## CsCl-type strontium telluride
HSE06 hybrid DFT results
calculated smallest direct gap: 1.077 eV
observed: SrTe (Fm-3m): smallest direct gap = 3.6 eV (optical spectroscopy)

## hexagonal Zr4InSnN2 (zirconium indium tin nitride) (P-6m2)
WC results
density of states within about 0.2 eV of the Fermi level: 0.426 states/eV per atom

## cubic Cs3SO4Cl (P-43m)
SevenNet-0 (machine-learned potential) results
lowest optical phonon at the zone centre (negative if imaginary): 14.58 cm⁻¹

## AuGa (I41/amd)
r2SCAN meta-GGA results
density of states within about 0.2 eV of the Fermi level: 0.397 states/eV per atom
mean Fermi velocity: 8.304 10⁵ m/s

## trigonal VSiGe (P3212)
DFT-LDA results
density of states within about 0.4 eV of the Fermi level: 0.497 states/eV per atom

## rock-salt NbC (Fm-3m), +1.5% uniaxial strain along [111]
PET-MAD-S 1.6 (machine-learned potential) results
remark: without LO-TO splitting
highest zone-center phonon: 417 cm⁻¹
observed: unstrained NbC (Fm-3m): zone-centre TO phonon = 17 THz (zone-centre optical mode, TO and LO not distinguished)

## GaAlS3 (Cmc21)
SCAN+rVV10 results
hole mass (harmonic mean over directions): 1.058 m_e

## Pb4CdS5 (R-3m), on the lattice of Pb4CdSe5
DFT (PBEsol) results
calculated band gap: 0.64 eV

## rhombohedral SbAlF6 (R-3)
r2SCAN meta-GGA results
remark: without LO-TO splitting
highest zone-center phonon: 596 cm⁻¹

## tetragonal AgZn2GaS4 (silver zinc gallium sulfide) (I-42m)
r2SCAN+D4 results
static dielectric constant: 8.7

## CuAl2-type Ta2Ni, +2% biaxial strain in the (100) plane
EAM (force field) results
lowest optical phonon at the zone centre (negative if imaginary): 68.93 cm⁻¹

## cubic intermetallic TaNi5 (F-43m)
DFT-LDA results
remark: without LO-TO splitting
highest zone-center phonon: 482 cm⁻¹

## orthorhombic Lu3NbO7 (lutetium niobium oxide) (Cmcm), on the lattice of La3NbO7
B3LYP results
calculated smallest direct gap: 4.554 eV
observed: unstrained Lu3NbO7 (alloy, Fm-3m): band gap = 3.8 eV (absorption edge in optical transmission)

## monoclinic ordered In0.5Al0.5P0.5Sb0.5 (Pm)
TM results
formation energy: -0.12 eV per atom

## tetragonal intermetallic SrAlLaIn (P4mm)
DFT (PBEsol) results
volume: 29.2 Å³ per atom

## tetragonal Ru2Ge3, +3% biaxial strain in the (001) plane
DFT (PBEsol) results
remark: without LO-TO splitting
highest zone-center phonon: 309 cm⁻¹

## orthorhombic lanthanum bromide (LaBr3) (Cmcm)
r2SCAN+D3(BJ) results
highest zone-centre vibration of the computed cell: 163.2 cm⁻¹

## CaZnBi (I4/mmm)
HSE12+SOC results
calculated band gap: 0.00 eV

## trigonal InAl2NP2 (P3m1), at 8 GPa
PBE0 results
calculated band gap: 1.77 eV

## tetragonal Hf2Pt2TlSb (hafnium platinum thallium antimonide) (I-42d), on the lattice of Hf2Pt2AlSb
r2SCAN meta-GGA results
mean distance to the nearest neighbour: 2.695 Å
mean distance from the Tl site to its 4 nearest neighbours: 2.764 Å

## tetragonal intermetallic NbRu5Al4 (P4/mmm)
HSE06 hybrid DFT results
remark: without LO-TO splitting
highest zone-center phonon: 375 cm⁻¹

## triclinic HfZrTiTeS5 (P1)
rVV10 results
highest zone-centre vibration of the computed cell: 310.1 cm⁻¹
energy of mixing from HfZrTiS6 and HfZrTiTe6 in the R3 structure: 9.721 meV/atom
hole mass (harmonic mean over directions): 0.450 m_e

## orthorhombic SrAg2GeSi (Fmm2)
DFT (PBEsol) results
density of states within about 0.4 eV of the Fermi level: 0.318 states/eV per atom

## Ga2AlP3 (Cmc21)
revTPSS results
remark: doubtful: it includes the strain energy of another functional's geometry
formation energy: -0.44 eV per atom

## trigonal CsZnBiBr6 (cesium zinc bismuth bromide) (P312), on the lattice of CsCdBiBr6
r2SCAN meta-GGA results
calculated smallest direct gap: 3.858 eV

## T′-La2CuO4 (I4/mmm), -0.75% biaxial strain in the (100) plane
HSE06 hybrid DFT results
calculated band gap: 0.00 eV

## monoclinic ordered CaGeP0.5As1.5 (C2)
HSE06 hybrid DFT results
remark: doubtful
electron effective mass: 0.44 electron masses

## rhombohedral HgMg2S2Se (R3m)
vdW-DF3-opt1 results
volume: 24.7 Å³ per atom

## trigonal CsScMnCl6 (cesium scandium manganese chloride) (P312)
r2SCAN meta-GGA results
remark: doubtful
hole mass (harmonic mean over directions): 6.304 m_e

## orthorhombic Mg2Cd3ZnTe6 (magnesium cadmium zinc telluride) (C222)
r2SCAN meta-GGA results
formation energy: -0.72 eV per atom

## orthorhombic intermetallic Cr2FeAl (Pmmm), +1.2% biaxial strain in the (001) plane
optB88-vdW+SOC results
remark: doubtful
density of states within about 0.2 eV of the Fermi level: 0.870 states/eV per atom
largest spin moment on one atom: 1.403 μB
largest orbital moment on one atom, in size: 0.029 μB

## ottemannite (tin sesquisulfide), +1.5% uniaxial strain along [010]
HSE06 hybrid DFT results
remark: without LO-TO splitting
highest zone-center phonon: 326 cm⁻¹